Simulation summary

* Li2TaO3 in Immm, No. 71: r²SCAN (remark: without LO-TO splitting) top optical phonon 616 cm⁻¹
* Au2SeS in Cm, No. 8: r2SCAN+rVV10 and r2SCAN (remark: signs depend on the cell's orientation) piezoelectric stress coefficient (e31) -0.09 C/m², piezoelectric stress coefficient (e32) -0.02 C/m², piezoelectric stress coefficient (e33) -0.11 C/m², piezoelectric stress coefficient (e35) -0.11 C/m²
* Pt2IrO6 in C2/m, No. 12, T = 300 K: r2SCAN+rVV10 frequency below which heat is carried in 100 nm grains (50%) 135 cm-1, frequency below which heat is carried in 100 nm grains (90%) 227 cm-1
* AgMg2GaSe4 in I-42m, No. 121: r2SCAN+rVV10 energy of formation -0.98 eV per atom
* Sn2GeSi in I-42d, No. 122, T = 600 K: r²SCAN median free path (heat carriers) 870 nm, median speed (heat carriers) 2.5 km/s, median lifetime (heat carriers) 310 ps
* HgCdS2 in Pna2_1, No. 33, mobile electrons: HSE06 with spin–orbit coupling highest power factor over relaxation time (300 K) 1.4 ×10¹⁰ W/(m K² s), highest power factor over relaxation time (600 K) 3.8 ×10¹⁰ W/(m K² s), highest power factor over relaxation time (900 K) 6.9 ×10¹⁰ W/(m K² s)
* 1T-zirconium(IV) selenide: r2SCAN+rVV10 highest mode slope 3.2 cm-1/GPa, highest mode Gruneisen parameter 0.37, least Gruneisen parameter of modes from 50 cm-1 0.37, bulk modulus 29 GPa
* K2NaInAs2 in Ibam, No. 72: r2SCAN+rVV10 highest mode slope 11.2 cm-1/GPa, highest mode Gruneisen parameter 1.33, least Gruneisen parameter of modes from 50 cm-1 0.6, bulk modulus 25 GPa
* SrSn4Se5 in Immm: r2SCAN and r2SCAN+rVV10 (remark: has imaginary modes) electronic permittivity 22.6, refractive index 4.75, birefringence 1.137, reflectance below the gap 0.425, electronic polarisability 58.1 Å³ per formula unit, highest polar longitudinal frequency 188 cm-1
* mercury amide chloride in Pmma, No. 51: r2SCAN+rVV10 mean phonon frequency (Hg) 80 cm-1, mean phonon frequency (N) 617 cm-1, mean phonon frequency (H) 1723 cm-1, mean phonon frequency (Cl) 120 cm-1
* Ba5SeS4 in Immm, No. 71, T = 600 K: r2SCAN+rVV10 median free path (heat carriers) 34 nm, median speed (heat carriers) 1.9 km/s, median lifetime (heat carriers) 14 ps
* Cs2LiRuCl6 in P-3m1, No. 164: r2SCAN+rVV10 rms displacement at 298 K (Cl, c) 0.140 Å, rms displacement at 298 K (Cl, perpendicular to c) 0.140 Å
* ZnV3O8 in Iba2, at 300 K: r2SCAN+U cubic forces at classical thermal displacements percent of harmonic 15, four phonon percent of heat carrying phonons scattering 15, tunnelling percent of conductivity 32
* Mg14ZnMnO16 in Pmmm, No. 47: r2SCAN+U vibrational free energy (50 K) 71 meV/atom, vibrational free energy (100 K) 71 meV/atom, vibrational free energy (200 K) 66 meV/atom, vibrational free energy (298 K) 54 meV/atom, vibrational free energy (600 K) -17 meV/atom, vibrational free energy (1000 K) -167 meV/atom
* diantimony trisulfide in P2_1/c, No. 14, T = 300 K: r2SCAN+rVV10 lattice thermal conductivity 1.8 W/(m K), isotopically pure lattice thermal conductivity 1.9 W/(m K), lattice thermal conductivity in 100 nm grains 1.4 W/(m K), lattice thermal diffusivity 1.3 mm²/s, isochoric heat capacity 1.47 MJ/(m³ K), heat capacity weighted anharmonic linewidth percent of frequency 1.8 [lab value: Sb2S3 (Pnma): thermal conductivity 1.3 W/(m K) (300 K)]
* VP4 in C2/c: r²SCAN mean on site force constant (V) 209 N/m, mean on site force constant (P) 214 N/m